r²SCAN predicts that ordered In₀.₅Al₀.₅Sb (Amm2) has a calculated band gap of 0.0 eV. MACE-MPA-0 (machine-learned potential) gives Er1 In1 Li2 (Fm3̄m) an average volume per atom of 20 Å^3/atom. GGA-PBE predicts that Au3 Be3 Cd1 Mn1 (R3) (remark: doubtful: it includes the strain energy of another functional's geometry) has an E_f of 0.0 eV atom⁻¹. GGA-PBE gives Fe3 Mn1 (Pmm2) (-1.6% biaxial strain in the (010) plane) a DOS within ~0.2 eV of EF of 1.171 states/eV per atom, a mean Fermi velocity ⟨vF⟩ of 2.984 10⁵ m/s, a strain energy Es of 11.39 meV atom⁻¹ and an average in-plane stress (σxx + σyy)/2 (tensile > 0) of -11.19 GPa. PW91 gives Ge2 Nb1 Ti1 (Cmmm) a DOS within ~0.2 eV of EF of 0.525 states/eV per atom and a mean Fermi velocity ⟨vF⟩ of 4.119 10⁵ m/s. DFT-LDA predicts that a 2D slab of S2 Ta1 has a work function φ of 6.3 eV. GGA-PBEsol predicts that BAlPSb (P3m1) (remark: without LO-TO splitting) has a top zone-centre optical mode of 836 cm-1. GGA-PBEsol predicts that InGaSTe (Fmmm) (at 4 GPa) has a calculated band gap of 0.0 eV. DFT-LDA predicts that N4 Nb1 Ta2 Ti1 (P2/m) has a DOS within ~0.2 eV of EF of 0.435 states/eV per atom. PBE+U gives Pb3HfTi2O9 (Cmmm) (remark: doubtful) an electron band mass of 0.81 m0. AM05 gives L10 FeNi (P4/mmm) an average volume per atom of 11 Å^3/atom. Measurements on it find a volume of 11.49 Å³/atom (diffraction). revPBE+D3(BJ) gives As1 Li2 Mg1 O8 P1 Pb1 (P3) an electron band mass of 0.75 m0. revPBE+D3(BJ) predicts that ordered In₀.₅GaAl₀.₅O₃ (R3) has an electron band mass of 0.26 m0. GGA-PBE predicts that Al2 Sb3 Sc1 (P6̄m2) (remark: doubtful: it includes the strain energy of another functional's geometry) has an E_f of -0.2 eV atom⁻¹. GGA-PBEsol predicts that Heusler Co₂MnGa (Fm3̄m) (+3% uniaxial strain along [110]) has a magnetization M of 1.0 Bohr magnetons per atom. Measurements on unstrained Co2MnGa (cubic Heusler, Fm-3m) find a saturation moment per atom of 1 μB. GGA-PBEsol gives Fe1 Li1 O4 P1 (I4̄) (no spin) an E − EFM (reference started ferromagnetic) of 2177 meV per Fe atom.